DFT-HSE06 gives LaSiTe3 in P2_1/c, No. 14 a calculated least direct gap of 2.23 eV.
DFT-PBE predicts that rubidium calcium trichloride (RbCaCl3) in Pnma, No. 62 has a density of 2.48 g/cm³, an energy above competing phases of -22 meV/atom and a cohesive energy of 3.70 eV/atom.
r²SCAN+rVV10 predicts that UPdSb in P6_3/mmc, No. 194 has a calculated band gap of 0.00 eV. In experiments on it, the band gap is 0 eV (CaIn2 type, a metal, no gap).
DFT-PBE predicts that Tb4N2Se3 in C2/m (remark: 4f moments left out) has a net moment of 0.00 μB/atom.
r²SCAN+rVV10 predicts that Y4P3 in I4/mmm, No. 139 has a density of 4.25 g/cm³, an energy above competing phases of 44 meV/atom, a cohesive energy of 5.58 eV/atom and a states at Fermi level of 0.35 per eV per atom.
r²SCAN+D4 predicts that (SCl3)2(S2O7) in C2 has an energy of formation of -0.77 eV/atom.
r²SCAN+rVV10 predicts that LiOH·H2O in Pmc2_1, No. 26 has a calculated band gap of 5.53 eV.
GW (G0W0@r²SCAN) predicts that magnesium thioaluminate (MgAl2S4) in Pc, No. 7 (start: r²SCAN) has a calculated band gap of 5.80 eV. Measurements on MgAl2S4 (Pnma) find an optical gap of 4.33 eV (at 13 K, by optical absorption, on a single crystal).
r²SCAN+U gives ScTiO3 in Cc, No. 9 an energy of formation of -3.52 eV/atom.
DFT-r2SCAN predicts that Ni4CuZnSi2 in P4/mmm, No. 123 has a shear modulus of 47 GPa and a Young's modulus of 132 GPa.
rev-vdW-DF2 predicts that CdInO2Cl in P-3m1 has a volume of 17.5 Å³/atom.
r²SCAN+U gives La4Co3TiO12 in P-1 a density of 6.75 g/cm³ and an energy above competing phases of -3 meV/atom.